Calculations on orthorhombic Ba2TiRuO6 [#25] with DFT-PBEsol yield a ΔHf of -2.55 eV/atom.
Calculations on rock-salt TiN [#225] with r2SCAN+rVV10 (remark: without LO-TO splitting) yield a highest phonon wavenumber at q = 0 (without LO–TO splitting) of 532 cm^-1.
Calculations on monoclinic HfTiMo2C4 [#12] (-1% [010] uniaxial strain) with PBE+rVV10L yield a density of electronic states g(E) within roughly 0.2 eV on either side of the Fermi level of 0.310 states/eV per atom.
With SevenNet-0 (machine-learned potential), we obtain for rhombohedral Mo6Al7 [#166] (+0.8% [11-20] uniaxial strain) an atomic volume of 15.3 Å^3/atom.
With HSE06@PBE, we obtain for monoclinic TaNbO5 [#6] (-1% [100] uniaxial strain) a calculated energy band gap of 3.67 eV.
With DFT-PBEsol, we obtain for NiCr2O4 [Fd-3m] an atomic volume of 9.9 Å^3/atom. As measured, it has a volume of 10.24 Å³/atom (302 K, diffraction).
Calculations on hexagonal HfAuGa [#187] with DFT-PBE yield a density of electronic states g(E) within roughly 0.2 eV on either side of the Fermi level of 0.502 states/eV per atom.
Calculations on cubic YCd [#221] with DFT (r2SCAN) yield a density of electronic states g(E) within roughly 0.2 eV on either side of the Fermi level of 0.855 states/eV per atom and an average electron speed at the Fermi level of 4.251 10⁵ m/s.
With RPBE, we obtain for TaSiC2 [P-4m2] a lowest ω_opt(Γ) (< 0 if imaginary) of 193.7 cm^-1.
Calculations on monoclinic HfZrSiTa [#6] with DFT (r2SCAN) yield a ΔHf of -0.26 eV/atom.
Calculations on 2H-SiGe with DFT-PBE yield an atomic volume of 22.1 Å^3/atom.
Calculations on orthorhombic Ba2CrO4 [#62] with PBE+U yield a ΔHf of -2.77 eV/atom.